Simulation summary

Nb substituting for Mo in MoInF6 (R-3) (1 in 4) was studied in vdW-DF-C09, where its net spin magnetic moment per cell equals 11 μ_B and its maximum atom-resolved spin moment equals 2.403 μ_B.

Within DFT (PBEsol), ordered Cd0.6Zn0.4Te(010) surface (Cm) (8.9 Å thick film) is found to have a computed band-gap energy of 1.57 eV. Experiment gives Cd0.6Zn0.4Te (alloy, F-43m) a band gap of 1.84 eV (film, 4.5 K, exciton photoluminescence plus binding energy).

Ir substituting for V in HfV2O7 (Pa-3) (1 in 8) was studied in HISS, where its computed maximum bandgap in the neighbourhood of the Fermi energy equals 3.069 eV and its computed HOMO-LUMO gap equals 3.069 eV.

Cu4CsS3 (P4/mmm) was studied in SOGGA, where its mean density of states in a window of roughly ±0.4 eV centred on EF equals 0.518 states/eV per atom.

Within SevenNet-l3i5 (machine-learned potential), In2Ag2S3O (Pm) is found to have a bulk modulus B of 35 GPa.

ordered Mg0.4Cd0.6S0.2Te0.8 (Cm) was studied in DFT (PBEsol), where its G_VRH equals 13.70 GPa, its Young's modulus (Voigt–Reuss–Hill average) equals 37.03 GPa, its Hill-averaged Poisson ratio equals 0.352, its vL (polycrystal) equals 3.497 km s⁻¹ and its polycrystalline transverse sound velocity equals 1.672 km s⁻¹.

NiCoFeMn (P3m1) was studied in PET-OMat-S (machine-learned potential), where its formation energy per atom equals 0.03 eV atom⁻¹.

Within DFT (PBEsol), the (001) surface of NbCoGe (Pnma) (3.5 Å film) is found to have a mean density of states in a window of roughly ±0.2 eV centred on EF of 1.324 states/eV per atom.